DFT results

We ran r2SCAN+rVV10 on W (wolfram) (uniaxial ε_[111] = +1%, ε_⊥ = 0) and found that its density of states within about 0.2 eV of the Fermi energy is 0.399 states/eV per atom, its mean Fermi speed is 8.671 10⁵ m/s, its direction-averaged ω_p is 7.597 eV, its free-carrier plasma energy in the ab plane is 7.610 eV, its c-axis Drude plasma frequency is 7.570 eV and its ρ × λ (directional average) is 8.778 10⁻¹⁶ Ω m². Measurements on W (Im-3m) find a product of resistivity and mean free path of 10.1 10⁻¹⁶ Ω m² (film, by Fuchs' model, Fuchs-Sondheimer fit of resistivity against thickness). Measurements on unstrained W (Im-3m) find a plasma energy of 6.41 eV (Drude fit by eye to infrared optical constants), a plasma energy of 6.4 eV and a plasma energy of 6.2 eV (295 K, Drude fit).